Experimentally, unstrained Mg2SiO4 (Pnma) has a volume of 10.36 Å³/atom (295 K, diffraction). At the SevenNet-l3i5 (machine-learned potential) level, Mg2SiO4 (dimagnesium silicate) in P-3m1, No. 164 (ε_[1-100] = +1.2%, uniaxial) shows a volume of 11 Å³ per atom. According to DFT-r2SCAN, ZnTiO3 (zinc metatitanate) in Cmc2_1, No. 36 (ε_[010] = +3%, uniaxial) has a volume of 11 Å³ per atom. At the DFT-r2SCAN level, YNi2GeP in I4mm, No. 107 shows a volume of 15 Å³ per atom. At the PET-OMat-S (machine-learned potential) level, CdAlGaSe3Te in P1, No. 1 shows a volume of 29 Å³ per atom.